Computed values

Q: What does PBEsol give for Pd2AgCd in I4/mmm, #139?
A: The magnetization M is 0.00 μB/atom.

Task: estimate the r2SCAN+rVV10 result for Cs2KSc3Hf2S10 in C2/m, #12.
Answer: D_calc 3.88 g cm⁻³, energy above the convex hull of competing phases -1 meV per atom and E_coh 5.31 eV per atom

Q: What does PBEsol give for Na2Ag in I4/mcm, #140?
A: The ω_log is 9.0 meV and the product λ⟨ω²⟩ of EPC constant and mean square phonon frequency is 28 meV².

Q: What does r2SCAN+rVV10 give for KAsH2 in Cm, #8?
A: The formation energy per atom is -0.29 eV per atom.

Q: What does anisotropic Eliashberg theory in PBEsol give for ScZrBeAl3 in R-3m, #166?
A: The Tc (aniso. Eliashberg) is 0.3 K.

Task: estimate the r2SCAN+rVV10, averaged at 300 K result for In4N2S3 in C2/m, #12.
Answer: mean hole effective mass mh* 0.97 m_0

Q: What does r2SCAN give for BaSrNb2O7 in Cmc21, #36?
A: The formation energy per atom is -3.18 eV per atom.

Q: What does r2SCAN give for LiMoCrAl5 in P4/mmm, #123?
A: The D_calc is 4.09 g cm⁻³, the E_coh is 3.78 eV per atom and the density of states at the Fermi energy is 0.296 per eV per atom.

Task: estimate the r2SCAN result for SrBeAsH in P3m1, #156 (temperature: 600, doping: 20).
Answer: n-type conductivity mass at 600 K and a doping level of 10²⁰ cm⁻³ 0.54 m_0, complexity factor (n-type, 10²⁰ carriers/cm³, 600 K) 4.9, peak thermoelectric power factor (PF) for electrons along the most favorable axis at 600 K with a constant relaxation time of 10 fs 48.4 μW/(cm K²), inertial (conductivity) effective mass at 600 K with 10²⁰ holes/cm³ 0.77 m_0, Fermi surface complexity factor at 600 K for a hole concentration of 10²⁰ cm⁻³ 1.1 and peak thermoelectric power factor (PF) for holes along the most favourable axis at 600 K with a constant relaxation time of 10 fs 17.7 μW/(cm K²)

Task: estimate the PBEsol result for trigonal barium silicide.
Answer: ω_log 19.8 meV, clean-limit London penetration depth 58 nm, ξ0 (clean limit) 1993 nm and product λ⟨ω²⟩ of EPC constant and mean square phonon frequency 260 meV²

Q: What does r2SCAN give for BiInTe3 in R-3m, #166?
A: The ion-clamped dielectric constant is 20.02.

Q: What does r2SCAN give for Li8ZrO6 in R-3, #148?
A: The electron band mass is 3.14 m_0.

Task: estimate the optB86b-vdW result for bromargyrite (silver monobromide).
Answer: volume per atom 23.8 Å3/atom
As measured, it has a volume of 24.04 Å³/atom (diffraction).

Q: What does r2SCAN give for ThFe2 in Fd-3m?
A: The D_calc is 10.94 g cm⁻³, the energy above the convex hull of competing phases is 117 meV per atom, the E_coh is 4.97 eV per atom and the density of states at the Fermi energy is 1.21 per eV per atom.

Task: estimate the isotropic Eliashberg theory in r2SCAN result for SrPtAl2 in Cmcm.
Answer: r2SCAN superconducting transition temperature from isotropic Eliashberg theory 0.2 K

Q: What does r2SCAN give for LiZn5 in Cmmm, #65?
A: The D_calc is 6.55 g cm⁻³, the energy above the convex hull of competing phases is 53 meV per atom, the E_coh is 1.57 eV per atom and the density of states at the Fermi energy is 0.29 per eV per atom.

Q: What does r2SCAN give for 2H delafossite YCuO2?
A: The magnetization M is 0.00 μB/atom.

Q: What does r2SCAN+rVV10 give for CdTaVO6 in Cm, #8?
A: The total (electronic + ionic) dielectric constant is 95.5.

Task: estimate the r2SCAN+rVV10 result for NaLiV2O6 in C2/c.
Answer: D_calc 3.10 g cm⁻³, energy above the convex hull of competing phases 1 meV per atom and E_coh 5.51 eV per atom

Q: What does r2SCAN with spin-orbit coupling give for GeAsSe in R-3m, #166?
A: The signed inversion gap at the r2SCAN level (positive if normal, negative if inverted) is -0.52 eV.

Task: estimate the r2SCAN+rVV10 result for antifluorite Mg2Ge in Fm-3m.
Answer: lowest zone-centre optical mode frequency 223 cm-1 and highest optical phonon frequency for q → 0 including the nonanalytic term 272 cm-1

Task: estimate the r2SCAN+rVV10 result for GaSiS in R-3m, #166.
Answer: largest principal effective mass of holes 0.69 m_0, splitting between the top two valence bands at the VBM 0.04 eV, minimum energy separation to the next conduction band for states near the CBM 0.89 eV, minimum energy spacing between the highest and second-highest valence bands near the band edge 0.00 eV and average in-plane me* 0.21 m_0

Q: What does BEEF-vdW give for LiGa2Al2 in I4/mmm, #139 (compare: mixture)?
A: The E_f (BEEF-vdW) is -0.103 eV per atom, the BEEF-vdW ensemble standard deviation of the formation energy is 0.035 eV per atom, the ensemble uncertainty of the reaction energy for formation from the competing phases is 25 meV per atom and the share of ensemble functionals that energetically favor it over the mixture of competing phases is 12 %.

Q: What does r2SCAN+rVV10 give for CdI2-type titanium(IV) telluride?
A: The width of the photon-energy range with indefinite permittivity is 0.00 eV, the metric chroma (C*) is 3, the CIE 1976 lightness (L*) is 66, the a* value is -1, the b* is -3 and the smallest principal plasma frequency ħω_p is 1.92 eV.

Task: estimate the HSE06 result for Li2ZnGeS4 in Pmn21, #31.
Answer: calculated direct band gap 3.42 eV
In experiments on Li2ZnGeS4 (β, monoclinic, Pc), the band gap is 3.49 eV.

Task: estimate the rev-vdW-DF2 result for tantalum monosulfide (TaS) in P-6m2, #187.
Answer: D_calc 11.52 g cm⁻³, energy above the convex hull of competing phases 190 meV per atom and density of states at the Fermi energy 0.63 per eV per atom
When TaS (phase not stated) is measured, the density is 9.2 g/cm³.

Task: estimate the r2SCAN+rVV10 result for Li4Ir2PdPt2 in R-3m, #166.
Answer: current spin polarization (I_maj − I_min)/(I_maj + I_min) 0.0 %, root-mean-square band velocity at EF 5.90 10⁵ m/s, lowest Drude plasma frequency in any crystal direction 0.88 eV, product of bulk resistivity and electron mean free path 9.0 10⁻¹⁶ Ω m², best-axis ρλ product 6.0 10⁻¹⁶ Ω m² and product of bulk resistivity and mean free path along the least favourable axis 332.0 10⁻¹⁶ Ω m²

Q: What does HSE06 give for KMn2SbSe in I4mm?
A: The calculated direct band gap is 1.52 eV.

Task: estimate the r2SCAN+rVV10 result for AlSeCl in Pnma, #62.
Answer: frequency of the highest optical mode at q = 0 neglecting LO–TO splitting 553 cm-1, frequency of the most intense Raman mode in the 120–400 cm⁻¹ range 188 cm-1, absolute Raman efficiency of the dominant line in the 120–400 cm⁻¹ window 518.3 10⁻⁹ per cm and steradian, total Raman dS/dΩ (non-LO modes, 120–400 cm⁻¹) 618.6 10⁻⁹ per cm and steradian and peak area of the strongest Raman mode in the 120–400 cm⁻¹ region normalized to the area of the entire spectrum 58 %

Task: estimate the PBE result for VMnFe2Co2 in P3m1, #156.
Answer: formation energy per atom -0.03 eV per atom

Q: What does Boltzmann equation in PET-MAD, on a structure that the potential relaxed and DFT didn't give for ZrICl in P-3m1, #164 (temperature: 300)?
A: The relative coherence contribution to the lattice thermal conductivity at 300 K (BTE, machine-learned potential) is 0.0 %, the four-phonon scattering fraction for heat-carrying phonons at 300 K (BTE, MLIP) is 4 % and the mean free path above which phonons carry half of the heat at 300 K (Boltzmann transport, machine-learned potential) is 58.3 nm.

Task: estimate the PBEsol result for RbRh2P2 in I4/mmm.
Answer: resistivity of a square wire of width 8 nm at 300 K 27.9 micro-ohm cm